[DFT-PBE] A15 V3Sn (Pm-3n): magnetization M = 0.00 μB per atom
[DFT (LDA)] ceria (CeO₂) (Fm3̄m): top Γ-point phonon frequency ν_max with the long-range dipole-dipole (LO-TO) correction = 545 cm^-1, longitudinal-optical (LO) phonon frequency at the Brillouin zone center = 545 cm^-1 [expt.: zone-centre LO phonon 585 cm⁻¹ (fluorite)]
[DFT-PBE] HfB₂O₅ (P2₁/c): compression modulus = 218 GPa [expt.: bulk modulus 223 GPa (single crystal, synchrotron single-crystal X-ray diffraction in a diamond anvil cell)]
[B3LYP] CrOCl (Pmmn) (remark: it relaxed far from the starting structure): magnetization M = 1.00 μB per atom
[vdW-DF2] tetragonal TlInSe₂ (I4/mcm): C33 = 60.7 GPa, C44 = 7.1 GPa, C66 = 8.3 GPa [expt.: C33 83.54 GPa (single crystal, ultrasonic pulse-echo overlap), C44 11.88 GPa (single crystal, ultrasonic pulse-echo overlap), C66 11.24 GPa (single crystal, ultrasonic pulse-echo overlap)]
[DFT-HSE06] β-Ag2Te (P21/c): calculated electronic band gap = 0.00 eV [expt.: band gap 0.1 eV (α, monoclinic)]
[MS2] LaCuOSe (P4/nmm): lattice parameter along the a axis = 4.029 angstrom, lattice parameter c = 8.715 angstrom [expt.: a = 4.067, c = 8.797 Å (powder, X-ray diffraction)]
[MS2] Pb₇Bi₄Se₁₃ (C2/m): calculated electronic band gap = 0.65 eV [expt.: band gap 0.29 eV (monoclinic)]